First-principles data

r2SCAN+rVV10 predicts that Ba2OsH6 (Fm-3m) has a formation energy per atom of -0.65 eV atom⁻¹.
r2SCAN+U gives CsNiF4 (P4/mmm) a ρ of 4.76 g/cm3, a formation energy ΔEcp relative to the most competing phases of 66 meV/atom and a total density of states (TDOS) at EF of 0.09 per eV per atom.
r2SCAN meta-GGA gives Co2BeGe2 (Pnma) a formation energy per atom of -0.07 eV atom⁻¹.
r2SCAN+rVV10 predicts that MgCd2PI3 (Pm) has a ρ of 4.46 g/cm3, a formation energy ΔEcp relative to the most competing phases of 60 meV/atom and an E_coh of 2.44 eV atom⁻¹.
r2SCAN meta-GGA gives Cu2TcO4Cl3 (P2_1) (element: Li) an average Li binding energy at interstitial sites of 3.51 eV atom⁻¹, an average Li intercalation voltage of 3.51 V, a relative volume change on filling with lithium of 15.3 % and a decomposition energy after filling with lithium (negative if stable) of 41 meV/atom.
r2SCAN+U predicts that NaCo2O4 (P2_1/m) has a calculated smallest direct band-gap energy Eg,dir of 1.38 eV.
r2SCAN+rVV10 predicts that Li9Pd2O4F5 (Immm) has a formation energy per atom of -2.35 eV atom⁻¹.
HSE06 hybrid DFT predicts that LiNi3Si2O8 (C2/m) has a calculated band-gap energy of 0.00 eV.
r2SCAN meta-GGA predicts that CeV2O7 (Cmc21) has a magnetic moment per atom of 0.00 μB/atom.
r2SCAN meta-GGA gives KPdF3 (Fd-3m) a magnetic moment per atom of 0.00 μB/atom.
r2SCAN+rVV10 predicts that Na3SbTe4 (I-43m) has a magnetic moment per atom of 0.00 μB/atom.
HSEsol gives LiCaGeSe3 (P-31m) a calculated smallest direct band-gap energy Eg,dir of 2.60 eV, a ρ of 4.24 g/cm3 and a formation energy ΔEcp relative to the most competing phases of -2 meV/atom.
r2SCAN+D4 gives TaTe2Br6 (P-1) a volume of 33.7 A^3/atom. In the lab, TaTe2Br6 (P-1) shows a volume of 32.77 Å³/atom (diffraction).
a test of r2SCAN's magnetic order (no splitting calculated) predicts that AlV2S4 (I-4m2) has a mean AM spin splitting at the HSE06 level of 0.000 eV.
GGA-PBEsol gives Cu2V2O7 (copper(II) pyrovanadate) (C2/m) a max. atomic moment of 0.46 μB, a magnetic polarization J of 0.00 T and a min(E_non-FM) − EFM of -61 meV per magnetic atom. When Cu2V2O7 (Fdd2) is measured, the ordered moment is 0.93 μB (for Cu, neutron diffraction).
r2SCAN+rVV10 predicts that CaAl2Se4 (R-3m) has a magnetic moment per atom of 0.00 μB/atom.